Computed values

Formula; Symmetry; Case; measured; Theory; Remark; Result
Fe₂CoNi; #123; (110) facet, thickness t = 8.1 Å; -; r²SCAN; doubtful: the cells may differ in a second way, such as a distortion that only some of them made, so their differences needn't come from the stated change; work function Φ 4.85 eV
EuSrAsI; R3m; -; -; r²SCAN; -; largest local spin magnetic moment μ_spin 6.555 μB
TiMo₂Si₆; #21; (001) facet, thickness t = 19.4 Å; -; PBEsol; -; "mean nearest-neighbour distance 2.507 Å; separation of the film's two opposite outermost atomic planes 17.38 Å; shortest nearest-neighbor distance 2.434 Å"
2H-GaS; -; nanosheet, 1-layer-thick film; GaS (P63/mmc): ionisation energy 6.5 eV (ultraviolet photoemission in ultrahigh vacuum); r²SCAN+D3(BJ); -; ionization potential (IP) 6.47 eV
CdZnSe₂; #160; (112̄0) facet, thickness t = 8.3 Å; -; PBEsol; -; ionization potential (IP) 5.73 eV
NiCo₂Si₆; #164; (112̄0) facet, thickness t = 7.5 Å; -; r²SCAN; -; work function Φ 5.09 eV
TiCrC₂; #166; (112̄0) facet, thickness t = 5.9 Å; -; PBEsol; doubtful; density of states N(E) averaged over approximately EF ± 0.2 eV 0.577 states/eV per atom
InBi; P63/mmc; (11-20) surface, 8.7 Å film; -; PBE; -; specific surface energy 0.22 J/m2
CdZnSeTe; #160; (112̄0) facet, thickness t = 12.7 Å; -; PBE0+D3(BJ)-ATM; -; EA 3.30 eV
AlN; F-43m; (110) surface, 13.8 Å film; AlN (phase not stated): electron affinity 1.9 eV (clean surface, approximate); LDA; -; EA 3.15 eV
NaNO2; Imm2; -; volume 13.00 Å³/atom (30 K, diffraction); MACE-MPA-0+D3(BJ) (machine-learned potential); -; cell volume per atom 13.3 Å^3/atom
Na₂Bi₂SeS₃; #44; -; -; PBEsol+D3(BJ); doubtful: it includes the strain energy of another functional's geometry; energy relative to the composition-weighted average of NaBiS₂ and NaBiSe₂ in their I41/amd forms 8.484 meV per atom
hexagonal Pd₂Ge; -; (101̄0) facet, thickness t = 11.6 Å; -; PBE; doubtful: it includes the strain energy of another functional's geometry; specific surface energy 1.28 J/m2
Ir₃Pd; #221; -; -; PBE; -; "polycrystalline Young's modulus (Hill) 365.9 GPa; Poisson's ratio from the Hill-averaged bulk and shear moduli 0.296; polycrystalline P-wave velocity 5.021 km s⁻¹; shear sound speed (polycrystalline) 2.702 km s⁻¹; Debye temperature derived from elastic moduli 366.9 K"
hcp Al; -; (112̄0) facet, thickness t = 8.5 Å; Al (Fm-3m): mean surface energy 1.1 J/m² (300 K, approximate); EAM (force field); -; specific surface energy 0.79 J/m2
tolbachite (CuCl2); C2/m; Au substituting for Cu, 16.7% Au; -; PBE+D3(BJ); doubtful: the k-mesh, or the interpolation on it, may be too coarse; cell spin magnetic moment 4 μB
diamond (C); -; (111) facet, 10.3 Å film with H-terminated surfaces; -; optB88-vdW; doubtful: it includes the strain energy of another functional's geometry; E_surf with the bulk solid and H₂ molecules as reference states -0.644 J/m2
Hf₂Pt₂Se₃S₅; -; nanosheet; -; LDA; -; EA 5.00 eV
Ba₂TiSnO₆; #25; N at the O position (site 5 of 5), 1/24 substitution; -; SevenNet-0 (machine-learned potential); -; substitutional energy 4.76 eV
GeSi₃O₈; #65; neutral Ge-on-Si antisite (site 1 of 2), vs. pure elements, 24 atoms/cell; -; r²SCAN; doubtful; formation enthalpy 3.40 eV
WMoS₂Se₂; #156; neutral S-on-W antisite, cell size N_atoms = 24; -; optB86b-vdW; doubtful: the moment doesn't fit the electron count, so bands are partly filled on this k-mesh; "cell spin magnetic moment 0.542 μB; largest local spin magnetic moment μ_spin 0.080 μB"
Ga₆AlInP₆As₂; #1; -; -; LDA; doubtful: it includes the strain energy of another functional's geometry; energy relative to the composition-weighted average of Ga₃AlP₃As and Ga₃InP₃As in their Cm forms 0.984 meV per atom
Fe₃Co₂Ni; #65; -; -; MEAM (force field); doubtful: it relaxed to a cell whose proportions differ from the given one's by over 8%; cell volume per atom 11.6 Å^3/atom
corundum-type In2O3; R-3c; Si substituting for In, 1 in 12; undoped In2O3 (corundum type, R-3c): band gap 3.0 eV (approximate); r²SCAN+rVV10; -; "theoretical widest gap in the density of states around EF 1.623 eV; theoretical energy of the lowest unoccupied state relative to the highest occupied state 0.000 eV"
rhombohedral Bi₂Se₃; -; nanosheet, 3 ML; -; GLLB-SC; doubtful; harmonic average of the effective mass of holes over crystal directions 0.486 m_0
Al2SeS; P63mc; sheet, 3 layers; -; HSE06; -; theoretical Eg (direct) 3.265 eV
YNbO₄; #13; Zr at the Y position, 1/4 substitution; -; LDA+U; -; "cell spin magnetic moment 1 μB; largest local spin magnetic moment μ_spin 0.533 μB"
CoNi₂Si₆; #71; -; -; r²SCAN; -; density of states N(E) averaged over approximately EF ± 0.2 eV 0.132 states/eV per atom
InGa₂SbAs₂; #156; -; -; LDA; doubtful; density of states N(E) averaged over approximately EF ± 0.2 eV 0.030 states/eV per atom
PtPd₃Te₄Se₄; #156; Cl at the Se position (site 2 of 4), 1/12 substitution; -; PBE; -; substitutional energy -0.15 eV
GeSi₅N₈; #82; Bi at the Si position (site 2 of 2), 1/20 substitution; -; PBE; -; substitutional energy 6.34 eV
InGaSSe; R3m; sheet, 1 layer; -; PBE+D3; doubtful: it includes the strain energy of another functional's geometry; ΔHf -0.53 eV atom⁻¹